crystal, space group, case, functional, remark, result, measured
Cs2InH5, P4/mmm, -, PBEsol, -, density 3.808 g/cm³; mean distance to the nearest neighbour 2.221 Å; lattice constant a 6.427 Å; lattice constant c 4.072 Å; mean distance from the Cs site to its 10 nearest neighbours 3.100 Å, -
Cu2Sb-type manganese aluminum germanide, -, +1% uniaxial deformation along [100], PBEsol, -, magnetic moment 0.59 μB per atom, "unstrained MnAlGe (Cu2Sb type, P4/nmm): saturation moment per atom = 0.567 μB"
AuCl3, P21/c, -1% biaxial strain in the (001) plane, LDA, doubtful, hole mass (harmonic mean over directions) 3.179 m_e, -
Cu6MoO8, Pm-3, -1.2% uniaxial strain along [110], PBEsol, -, volume 10.7 Å³ per atom, -
LaCu4Sn2, I4/mcm, -, HSE06, -, formation energy -0.36 eV per atom, -
Pb7S3SeTe3, R3m, -, r²SCAN, -, electron effective mass 0.26 electron masses, -
ZnHg5S2Te4, P3m1, -, Stillinger-Weber (force field), -, bulk modulus 50 GPa, -
Y12AlSn3, P4/mmm, -, SevenNet-0 (machine-learned potential), -, formation energy -0.39 eV per atom, -
In4GaP4Sb, Imm2, -, GAM, -, elastic Debye temperature 285.8 K, -
In2GaYN4, Amm2, -, r²SCAN, -, electron effective mass 0.11 electron masses, -
Sc4IrCu3, P4/mmm, -, r²SCAN, -, density of states within about 0.2 eV of the Fermi level 0.661 states/eV per atom; shear modulus (Hill average) 45.01 GPa; Young's modulus (Hill average) 118.8 GPa; elastic constant C11 152.9 GPa; elastic constant C12 89.80 GPa; elastic constant C13 87.63 GPa, -
Au6BBi2, Fm-3m, -, HSE12s, doubtful, density of states within about 0.2 eV of the Fermi level 0.411 states/eV per atom, -
Sc5Co4Cu, P4/mmm, -, r²SCAN, doubtful: it includes the strain energy of another functional's geometry, formation energy -0.26 eV per atom, -
InSb, R3m, on the lattice of BiSb, PET-MAD-S 1.6 (machine-learned potential), -, elastic constant C44 9.25 GPa; Poisson's ratio (Hill average) 0.279; longitudinal speed of sound in a polycrystal 2.339 km/s; transverse speed of sound in a polycrystal 1.295 km/s; elastic Debye temperature 132.1 K, "unstrained InSb (F-43m): Poisson's ratio = 0.298 (isotropic average of measured elastic constants), longitudinal speed of sound = 3.66 km/s (298 K), transverse speed of sound = 1.91 km/s (293 K), Debye temperature = 208 K (from elastic constants)"
FePt3Ni8, P2/m, -, SevenNet-l3i5 (machine-learned potential), -, bulk modulus 204 GPa, -
SnGe3C10, R3m, -, PBEsol, -, formation energy 0.78 eV per atom, -
TiWPtCu, Pm, -, LDA, -, density of states within about 0.2 eV of the Fermi level 0.681 states/eV per atom, -
Li2CuIn, F-43m, -, PBEsol, -, lowest optical phonon at the zone centre (negative if imaginary) 140.3 cm⁻¹, -
InGa3Al2N6, C222, -3% (001) biaxial strain, PBEsol, -, volume 11.3 Å³ per atom, -
LaCdGeI, R-3m, -, PET-OMat-S+D3(BJ) (machine-learned potential), -, shear modulus (Hill average) 12.66 GPa; Young's modulus (Hill average) 33.52 GPa; elastic constant C11 82.79 GPa; elastic constant C12 21.66 GPa; elastic constant C13 14.44 GPa; elastic constant C33 39.41 GPa, -
In2Sc3N5, R3m, -, PBEsol, -, electron effective mass 0.23 electron masses, -
ZrNbMn4, F-43m, tetrahedral spin order, rev-vdW-DF2, -, magnetic moment 0.00 μB per atom, -
TlRuCrO6, P312, -, r²SCAN, -, density of states within about 0.4 eV of the Fermi level 0.420 states/eV per atom; spin polarisation near the Fermi level 74.38 %; largest spin moment on one atom 2.273 μB, -
YZnIn, P-6m2, -, vdW-DF3-opt1, doubtful: it includes the strain energy of another functional's geometry, formation energy -0.49 eV per atom, -